Computed values

formula	symmetry	case	measured	functional	remark	average volume per atom [Å3/atom]
HfNiSn half-Heusler	-	-	volume 18.77 Å³/atom (diffraction)	DFT-PBEsol	-	18.3
HfTaNb2N4	P4mm	-	-	DFT-PBEsol	-	10.7
argutite (GeO2)	-	pressurized to 6 GPa	GeO2 (P42/mnm) at ambient pressure: volume 9.23 Å³/atom (diffraction)	PET-MAD-S 1.6 (machine-learned potential)	-	9.1
In2ScN3	P-3m1, trigonal	-	-	DFT-PBE	-	12.4
Ta2VN3	P-6m2, hexagonal	-	-	DFT-r2SCAN	-	10.1
ilmenite CdSnO3	R-3	-	-	DFT-PBEsol	-	13.1
Sr2NH	R-3m, rhombohedral	-	-	PET-OMAD-S (machine-learned potential)	-	19.1
body-centered cubic K	-	-	volume 72.23 Å³/atom (78 K, diffraction)	DFT-PBEsol	doubtful	70.7
Mg4AgAu3	Im-3m, cubic	-	-	DFT-PBE	-	18.1
perovskite-type YRh3B	Pm-3m, cubic	-	volume 14.44 Å³/atom (diffraction)	PET-OMAD-S (machine-learned potential)	-	14.3
W2PdB2	Immm, orthorhombic	-	-	DFT-PBEsol	-	11.2
ordered AlP0.5Sb0.5	R3m, rhombohedral	-	-	DFT (LDA)	-	24.0
SrAlSiH	P3m1, trigonal	-	-	DFT (LDA)	-	17.9
Be3HgTe4	P-43m, cubic	-	-	DFT-PBEsol	-	25.0
Al	Fm-3m	-	volume 16.41 Å³/atom (diffraction)	DFT-PBEsol	-	16.2
fcc La	Fm-3m, cubic	-	volume 37.03 Å³/atom (diffraction)	DFT-PBEsol	-	33.9
cubic CdSe	F-43m, cubic	pressurized to 4 GPa	CdSe (P63mc) at ambient pressure: volume 28.05 Å³/atom (diffraction)	LDA+SOC	-	25.8
Ti3NbN4	P4/mmm, tetragonal	-	-	PET-OMat-S (machine-learned potential)	-	10.0
ZnGeN2	R-3m	-	ZnGeN2 (Pna21): volume 11.40 Å³/atom (diffraction)	PET-OMat-S (machine-learned potential)	-	9.9
hcp Sn	P63/mmc, hexagonal	-	Sn (I41/amd): volume 27.06 Å³/atom (298 K, diffraction)	DFT-PBE	-	27.5
body-centered cubic W	-	biaxially strained by -3% in the (001) plane	unstrained W (Im-3m): volume 15.85 Å³/atom (diffraction)	spline MEAM (force field)	-	15.6
AuCu3-type YIn3	Pm-3m, cubic	biaxially strained by -4.5% in the (001) plane	unstrained YIn3 (Pm-3m): volume 24.33 Å³/atom (diffraction)	DFT (LDA)	-	21.8
Os2Al3	I4/mmm	-	-	PET-MAD-S 1.6 (machine-learned potential)	-	13.7
MgZn2O3	I-4m2, tetragonal	biaxially strained by +2% in the (100) plane	-	PET-MAD-S 1.6 (machine-learned potential)	-	12.1
NaNCO	R3m	-	volume 13.93 Å³/atom (diffraction)	DFT (LDA)	-	13.0
Ca2ZnN2	I4/mmm	at 8 GPa	Ca2ZnN2 (I4/mmm) at ambient pressure: volume 16.26 Å³/atom (diffraction)	DFT-PBEsol	-	14.4
CaGaSnH	P3m1, trigonal	-	volume 20.68 Å³/atom (diffraction)	PET-OMAD-S (machine-learned potential)	-	19.5
half-Heusler ScAuSn	F-43m	at 0.5 GPa	ScAuSn (F-43m) at ambient pressure: volume 22.04 Å³/atom (diffraction)	DFT-PBEsol	-	21.9
alpha-MoB2	P6/mmm, hexagonal	-	volume 8.14 Å³/atom (diffraction)	DFT-r2SCAN	-	8.7
CaCrO4	I41/amd	-	volume 13.89 Å³/atom (diffraction)	DFT-PBEsol	-	13.5
löllingite (FeAs2)	-	+3% axial strain in the [100] direction	unstrained FeAs2 (Pnnm): volume 15.24 Å³/atom (diffraction)	PET-MAD-S 1.6 (machine-learned potential)	-	15.2
rock-salt SrS	Fm-3m	-1.2% uniaxial strain along [111]	unstrained SrS (Fm-3m): volume 27.26 Å³/atom (diffraction)	PET-MAD-S 1.6+D3(BJ) (machine-learned potential)	-	27.1